With PET-OMat-S (machine-learned potential), we obtain for Gd2Cu2S5 in P42/m, tetragonal a volume per atom of 20.6 Å3/atom.

With r2SCAN, we obtain for PbHg2ZnSe4 in Pm, monoclinic a volume per atom of 29.8 Å3/atom.

With r2SCAN+D3(BJ), we obtain for V3Te4Se2 in P3m1, trigonal a volume per atom of 24.6 Å3/atom.

In experiments on Ni3Fe (Pm-3m), the volume is 11.14 Å³/atom (diffraction). With SevenNet-l3i5 (machine-learned potential), we obtain for L12 Ni3Fe a volume per atom of 11.1 Å3/atom.

Calculations on Zn7S3SeTe3 in R3m with r2SCAN yield a volume per atom of 19.6 Å3/atom.

Calculations on HfNi2Al5 in I4/mmm (-4.5% biaxial strain in the (001) plane) with CHGNet 0.3.0 (machine-learned potential) yield a volume per atom of 14.3 Å3/atom.

Calculations on ZrNi6Zn in P-6m2 with r2SCAN yield a volume per atom of 12.0 Å3/atom.

With rev-vdW-DF2, we obtain for Ga4S4TeSe in Cm a volume per atom of 22.9 Å3/atom.

Calculations on Fe2GaC in P63/mmc with PBEsol (remark: not the ground state) yield a volume per atom of 10.3 Å3/atom.

With r2SCAN, we obtain for ScZr5 in Cm, monoclinic (at 1 GPa) a volume per atom of 23.3 Å3/atom.

With SevenNet-l3i5 (machine-learned potential), we obtain for Ru5NiSi6 in C2/m (+1% uniaxial strain along [010]) a volume per atom of 12.6 Å3/atom.

Calculations on Co2Pt2Ni3 in Cmmm, orthorhombic with MACE-MPA-0 (machine-learned potential) yield a volume per atom of 12.6 Å3/atom.

Calculations on Zn2Sc3AlO8 in R-3m, rhombohedral with r2SCAN yield a volume per atom of 11.3 Å3/atom.

With r2SCAN, we obtain for Pb3SnSeTe2S in Pmm2, orthorhombic (Pmm2 order with 62% unlike pairs) a volume per atom of 32.1 Å3/atom.

Calculations on BaSrAu2Sn in Imm2, orthorhombic (Imm2 order with 47% unlike pairs) with PET-MAD-S 1.6 (machine-learned potential) yield a volume per atom of 28.9 Å3/atom.

With MACE-MPA-0 (machine-learned potential), we obtain for Ta3Si in I-4 a volume per atom of 16.9 Å3/atom.

Calculations on In3Al4P4Sb3 in R3m with r2SCAN yield a volume per atom of 26.2 Å3/atom.

With PET-OMat-S (machine-learned potential), we obtain for BeHg3S4 in I-42m, tetragonal a volume per atom of 23.0 Å3/atom.

Calculations on BeNaAgSiSe4 in I-4, tetragonal (I-4 order with 100% unlike pairs) with HSE06 yield a volume per atom of 23.0 Å3/atom.

Calculations on YPdCd in P-62m, hexagonal with r2SCAN yield a volume per atom of 21.6 Å3/atom.

Calculations on ScGe2SbTe5 in P3m1, trigonal (at 1 GPa) with rev-vdW-DF2 yield a volume per atom of 28.5 Å3/atom.

With r2SCAN, we obtain for CoNi3Si2 in P-6m2, hexagonal a volume per atom of 10.6 Å3/atom.

With HSE06, we obtain for In2GaBP4 in Pmm2 a volume per atom of 20.3 Å3/atom.

With r2SCAN, we obtain for double perovskite Ba2ZnMoO6 a volume per atom of 13.4 Å3/atom.